formula; symmetry; case; lab value; functional; volume per atom [Å³/atom]
rutile GeO2; P42/mnm; -; volume = 9.26 Å³/atom (diffraction); SevenNet-0 (machine-learned potential); 9.7
nevskite (BiSe); -; -1.6% biaxial strain in the (0001) plane; unstrained BiSe (Fm-3m): volume = 26.87 Å³/atom (diffraction); GFN1-xTB (tight binding); 26.4
monoclinic K2La2SiC3O12; Pm; +0.75% biaxial strain in the (001) plane; -; DFT-PBEsol; 14.0
trigonal TaReS3Se; P3m1; -; -; PBE+D3(BJ); 18.2
KCaZrNbO6; F-43m; -; -; DFT-PBEsol; 13.2
TaNbO4; Pmmm; -2.4% uniaxial strain along [010]; -; DFT-PBEsol; 11.5
tetragonal PbSc2ZrO6; P4/mmm; -; -; SevenNet-0+D3(BJ) (machine-learned potential); 12.7
CSi7; Amm2; -; -; DFT (LDA); 16.9
trigonal ordered MoS1.75Se0.25; P3m1; -; -; MACE-MPA-0+D3(BJ) (machine-learned potential); 18.0
cubic Pb2HfRuO6; Fm-3m; +0.75% uniaxial strain along [110]; -; DFT-PBEsol; 12.9
trigonal CoAg; P3m1; spins ferromagnetic; -; DFT-PBEsol; 13.7
cubic Ba2TiSnO6; Fm-3m; +0.75% biaxial strain in the (110) plane; -; rigid-ion Morse (force field); 13.5
In2GaAsSb2; P3m1; at 6 GPa; -; r2SCAN+rVV10; 27.7
rhombohedral TiNb3Ru8Al4; R-3m; -1.2% biaxial strain in the (0001) plane; -; MS2; 14.1
monoclinic Pb2Ge2Se3Te3; Cm; -1.5% biaxial strain in the (001) plane; -; DFT (LDA); 26.1
tetragonal KAg2PS4; I-42m; -; volume = 22.56 Å³/atom (diffraction); PBEsol+D3; 21.1